How well do first-principles methods describe Sr2H3NO6 (P-62m)?

Lattice constant c
- calculated, HSE06: 3.566 Å
- calculated, PBEsol: 3.529 Å
- calculated, r2SCAN: 3.555 Å
- calculated, PBE: 3.596 Å
- expt.: 3.558 Å (single crystal, single-crystal X-ray diffraction)

Lattice constant a
- calculated, PBEsol: 6.573 Å
- calculated, r2SCAN: 6.597 Å
- calculated, HSE06: 6.637 Å
- calculated, PBE: 6.7 Å
- expt.: 6.604 Å (single crystal, single-crystal X-ray diffraction)

Volume
- calculated, r2SCAN+rVV10: 10.96 Å³/atom
- calculated, PBE+D3(BJ): 11.27 Å³/atom
- calculated, PBEsol: 11 Å³/atom
- calculated, PW91: 11.5 Å³/atom
- calculated, HSE06: 11.34 Å³/atom
- calculated, r2SCAN: 11.17 Å³/atom
- calculated, PBE+D3: 11.31 Å³/atom
- calculated, PBE: 11.64 Å³/atom
- calculated, the RPA on the volume (on r2SCAN's orbitals): 11.07 Å³/atom
- calculated, MACE-MPA-0 (machine-learned potential): 11.83 Å³/atom
- expt.: 11.20 Å³/atom (293 K, diffraction)